Calculated properties

With PET-OMAD-S (machine-learned potential), we obtain for WSn$_3$S$_8$ (space group R-3m, no. 166) (-0.8% biaxial strain in the (0001) plane) a V/N of 22.8 Å3/atom.

With PBE+D3(BJ), we obtain for wurtzite AlSb (space group P63mc) a V/N of 29.0 Å3/atom. Experimentally, AlSb (F-43m) has a volume of 28.86 Å³/atom (diffraction).

With DFT (PBEsol), we obtain for AgGaOTe (space group R3m) a V/N of 18.7 Å3/atom.

With DFT (LDA), we obtain for spinel magnesium indate a V/N of 12.7 Å3/atom.